Within DFT-PBEsol, α-CsPbBr3 (+3% strain along the [110] axis, no transverse cell relaxation) (remark: without LO-TO splitting) is found to have a top optical phonon of 98 cm⁻¹.
Within DFT-PBE, Ti2CSn MAX phase (remark: without LO-TO splitting) is found to have a top optical phonon of 603 cm⁻¹.
Within PET-MAD-S 1.6 (machine-learned potential), HfZrGeSiO8 [P-1] (remark: without LO-TO splitting) is found to have a top optical phonon of 846 cm⁻¹.
HgZnTe2 [P-4m2] was studied in DFT-PBE (remark: without LO-TO splitting), where its top optical phonon equals 161 cm⁻¹.
In1 N2 Zr2 [I4/mmm, tetragonal] (at 2 GPa) was studied in DFT-PBEsol (remark: without LO-TO splitting), where its top optical phonon equals 582 cm⁻¹.
In experiments on InP (zinc blende (B3), F-43m), the highest zone-centre phonon is 306.9 cm⁻¹ (confocal micro-Raman). wurtzite InP was studied in DFT-PBEsol (remark: without LO-TO splitting), where its top optical phonon equals 329 cm⁻¹.
Cd1 Se1 Te1 Zn1 [P3m1, trigonal] (+0.5% biaxial strain parallel to (0001)) was studied in DFT-PBEsol (remark: without LO-TO splitting), where its top optical phonon equals 184 cm⁻¹.
Ga1 Lu1 O3 [P3m1, trigonal] (-2.4% biaxial strain parallel to (0001)) was studied in DFT-PBEsol (remark: without LO-TO splitting), where its top optical phonon equals 704 cm⁻¹.
In the lab, Ge (Fd-3m) shows a highest zone-centre phonon of 301 cm⁻¹ (diamond type, Raman scattering). Within DFT (LDA), diamond-cubic Ge [Fd-3m] (remark: without LO-TO splitting) is found to have a top optical phonon of 294 cm⁻¹.
Within GFN1-xTB (tight binding), NaAg4Br5 [C2/m] (remark: without LO-TO splitting) is found to have a top optical phonon of 164 cm⁻¹.
Within DFT-PBE, Cl5 Cr2 [C2/c, monoclinic] (remark: without LO-TO splitting) is found to have a top optical phonon of 305 cm⁻¹.
Ge2 Mg1 O5 Zr1 [P3m1, trigonal] (+0.75% biaxial strain parallel to (0001)) was studied in rVV10 (remark: without LO-TO splitting), where its top optical phonon equals 650 cm⁻¹.